Crystal; Space group; Case; Method; Remark; Result; experiment
Cd2Hg2S2TeSe; Pm; +0.8% uniaxial strain along [001]; Stillinger-Weber (force field); -; mean atomic volume 28 Å³/atom; -
ZrTiO4; Cmmm; -0.75% uniaxial strain along [001]; r2SCAN; -; theoretical electronic band gap 2.4 eV; unstrained ZrTiO4 (alloy, Pbcn): band gap 3.65 eV (diffuse reflectance at room temperature)
MgCd2SeTe2; P3m1; -; PBE; -; "directionally averaged hole effective mass (harmonic mean) 0.212 m_e; modulus of rigidity (Hill average) 13.52 GPa; E_VRH 36.23 GPa; C11 58.89 GPa; C12 28.27 GPa"; -
TiTaHfCo9; P4mm; -; PBEsol; -; mean atomic volume 12 Å³/atom; -
Ta3V7Ge6; P-62m; -; SevenNet-0 (machine-learned potential); without LO-TO splitting; maximum zone-center phonon frequency (no LO-TO splitting) 257 cm-1; -
Zr2InC MAX phase; P63/mmc; -1% equibiaxial strain in (0001); LDA; -; mean atomic volume 17 Å³/atom; -
MgCdZn2S4; P3m1; +2% equibiaxial strain in (0001); r2SCAN; -; "E_strain 6.282 meV per atom; average in-plane normal stress (+ tensile, − compressive) 2.258 GPa"; -
CaCdBr4; P2/m; -; PBE+D3(BJ); -; "shortest Ca–neighbor distance in the first coordination shell 2.878 angstrom; maximum distance from Ca to its first-shell neighbors 2.892 angstrom"; -
WVN2; Pmma; -; optB88-vdW; -; electronic DOS in a window of about ±0.2 eV centered on the Fermi energy 0.495 states/eV per atom; -
MgAu2SnSe4; C2/m; -; PET-OMAD-S (machine-learned potential); without LO-TO splitting; maximum zone-center phonon frequency (no LO-TO splitting) 250 cm-1; -
HfZrSeS3O2; -; sheet, +1% biaxial strain in its plane; LDA; -; "directionally averaged hole effective mass (harmonic mean) 0.358 m_e; E_strain 1.611 meV per atom; average in-plane stress σ_2D (+ tensile, − compressive) 1.331 N/m"; -
Sr3Ga3Si2TaO14; P321; -; HSE06; -; theoretical electronic band gap 5.8 eV; -
Sb2CO5; Imm2; under 1.5 GPa; SevenNet-0+D3(BJ) (machine-learned potential); -; mean atomic volume 13 Å³/atom; -
CoAl3; P4/mmm; +1.2% uniaxial deformation along [100]; RPBE; -; mean atomic volume 15 Å³/atom; -
W2MoHfS8; P3m1; -; optB88-vdW; doubtful: it includes the strain energy of another functional's geometry; E_form -1.1 eV/atom; -
InGa2As3; I-4m2; -; PBEsol; -; E_form -0.3 eV/atom; -